When Bi substituting for Gd in M-type GdTaO4 [C2/c] (1 in 4) is calculated with DD-r2SCANH, the calculated widest gap near the Fermi level is 5.446 eV, the calculated gap between filled and empty levels is 5.446 eV, the net spin moment of the cell is 21 μB and the largest spin moment on one atom is 6.956 μB.
We ran r2SCAN0 on a neutral Ti vacancy (site 2 of 2) in TiSnS4 [P3m1] (36-atom cell) and found that its calculated widest gap near the Fermi level is 2.259 eV and its calculated gap between filled and empty levels is 2.259 eV.
Experimentally, SiC (R3m) has a band gap of 2.73 eV (24-layer polytype, optical). When 24R-SiC [R3m] is calculated with B1WC, the calculated widest gap near the Fermi level is 2.686 eV and the calculated gap between filled and empty levels is 2.686 eV.
Experiment gives undoped AlN (zincblende, F-43m) a band gap of 5.34 eV. When Hf substituting for Al in AlN [F-43m] (12.5% Hf) is calculated with DFT-HSE06, the calculated widest gap near the Fermi level is 4.276 eV and the calculated gap between filled and empty levels is 0.000 eV.